When B1 N1 (Fmm2) (+2.4% uniaxial strain along [100]) is calculated with rev-vdW-DF2, the computed E_g^dir is 4.429 eV. Measurements on B1 N1 (hexagonal (layered), P63/mmc) find a smallest direct gap of 6.42 eV (film, 300 K, photocurrent excitation spectroscopy).
When BaHgF2Cl2 (R-3m) is calculated with HSE06@PBE, the computed E_g^dir is 4.547 eV.
We ran HSE06@PBE on Al2SeS (P-6m2) and found that its computed E_g^dir is 3.110 eV.
We ran hybrid DFT (HSE06) on the calcium platinum oxide CaPt3O6 (Cmmm) and found that its computed E_g^dir is 1.142 eV.
When the potassium lanthanum zirconium oxide KLaZr2O6 (P4/mmm) is calculated with DFT (PBE), the computed E_g^dir is 3.272 eV.
When HfO2 (P42/nmc) is calculated with GW (G₀W₀@PBEsol), the computed E_g^dir is 6.317 eV. Experiment gives HfO2 (monoclinic, P21/c) a smallest direct gap of 5.61 eV (powder, 300 K, diffuse reflectance).
When CsTlHfF6 (P3m1) is calculated with DFT (r2SCAN), the computed E_g^dir is 6.474 eV.
We ran GW (G₀W₀@PBE) on bromargyrite (AgBr) (at 1 GPa) and found that its computed E_g^dir is 3.749 eV. In the lab, AgBr (phase not stated) at ambient pressure shows a smallest direct gap of 4.44 eV (4.2 K, exciton peak plus binding energy, optical absorption).
We ran DFT (PBEsol) on ordered RuGe0.25Si0.75 (R3) (-0.75% uniaxial strain along [0001]) and found that its computed E_g^dir is 0.286 eV.
We ran GW (G₀W₀@PBE) on ordered YSc0.5In1.5N3 (C2) (+2.4% uniaxial strain along [001]) and found that its computed E_g^dir is 1.700 eV.
We ran HSEsol on chalcopyrite CuInSe2 (I-42d) and found that its computed E_g^dir is 0.544 eV. Experimentally, it has a band gap of 1.02 eV (chalcopyrite).
We ran SCAN on As4 I1 K1 O6 (P6/mmm) (+1.5% biaxial strain in the (0001) plane) and found that its computed E_g^dir is 2.916 eV.
When ordered Sr0.5Ca0.5ZrO3 (P4/mmm) is calculated with HSE06@PBE, the computed E_g^dir is 5.609 eV.
We ran HSE06@PBE on the potassium silver bromide KAgBr2 (P-3m1) (+0.75% biaxial strain in the (0001) plane) and found that its computed E_g^dir is 3.686 eV.
We ran DFT (PBEsol) on the calcium aluminum zirconium oxide CaAl2ZrO6 (P4/mmm) (on the lattice of SrAl2ZrO6) and found that its computed E_g^dir is 2.385 eV.
When As2 Ga3 P1 (P3m1) (+1.5% shear strain between [0001] and [1-100]) is calculated with HSE06@PBE, the computed E_g^dir is 1.262 eV.
We ran hybrid DFT (HSE06) on ordered W0.5Mo0.5S2 (Pmma) (at 3 GPa) and found that its computed E_g^dir is 1.931 eV. Experimentally, W0.5Mo0.5S2 (alloy, 2H, P63/mmc) at ambient pressure has a smallest direct gap of 1.94 eV (80 K, reflectance spectroscopy).
When ordered MoS0.5Se0.5Te (P3m1) (+1.5% biaxial strain in the (0001) plane) is calculated with LAK (remark: doubtful: the gap is so narrow that the bands may be crossed or inverted), the computed E_g^dir is 0.129 eV.
When Zn4Te2SSe (Amm2) (at 4 GPa) is calculated with DFT (PBEsol), the computed E_g^dir is 0.927 eV.
We ran HSE06@PBE on the gallium aluminum nitride GaAl5N6 (P3m1) and found that its computed E_g^dir is 4.586 eV.
We ran DFT (PBE) on Ag2ClBr (P4/mmm) (remark: doubtful: the gap is so narrow that the bands may be crossed or inverted) and found that its computed E_g^dir is 0.238 eV.
When a two-dimensional structure of ordered Hf0.75Zr0.25S0.25Se1.75 is calculated with BLYP, the computed E_g^dir is 0.523 eV.
We ran DFT (r2SCAN) on a sheet of GeSSe (-1.2% uniaxial strain in its plane, at right angles to a shortest lattice vector) and found that its computed E_g^dir is 1.009 eV.
We ran DFT (LDA) on ordered W0.5Mo0.5Se2 (P-6m2) (+0.8% biaxial strain in the (0001) plane) and found that its computed E_g^dir is 1.306 eV. In experiments on unstrained W0.5Mo0.5Se2 (alloy, P63/mmc), the smallest direct gap is 1.56 eV (optical absorption at room temperature).
When Ge1 O4 Ti1 (Cmmm) (-0.5% biaxial strain in the (010) plane) is calculated with DFT (r2SCAN), the computed E_g^dir is 1.739 eV.
When CdAlS2Cl (P2/m) (at 1.5 GPa) is calculated with DFT (r2SCAN), the computed E_g^dir is 2.153 eV.
When HfZrO4 (P21) (+1.6% biaxial strain in the (100) plane, other dimensions held) is calculated with HSE06@PBE, the computed E_g^dir is 5.713 eV.
When ordered K0.5Li0.5TaO3 (R32) is calculated with DFT (r2SCAN), the computed E_g^dir is 3.048 eV.
We ran HSEsol on Lu2HfSiO7 (Cm) and found that its computed E_g^dir is 6.150 eV.
When ilmenite AgSbO3 is calculated with DFT (r2SCAN), the computed E_g^dir is 0.408 eV. Measurements on AgSbO3 (Fd-3m) find a band gap of 2.3 eV (powder, spectroscopic ellipsometry).
We ran r²SCAN+D3(BJ) on fluorite-type SnO2 and found that its computed E_g^dir is 2.126 eV. When SnO2 (P42/mnm) is measured, the band gap is 3.6 eV (300 K, optical).
When the beryllium chloride BeCl2 (P-3m1) (+1.6% uniaxial strain along [1-100]) is calculated with GW (G₀W₀@PBE), the computed E_g^dir is 8.516 eV.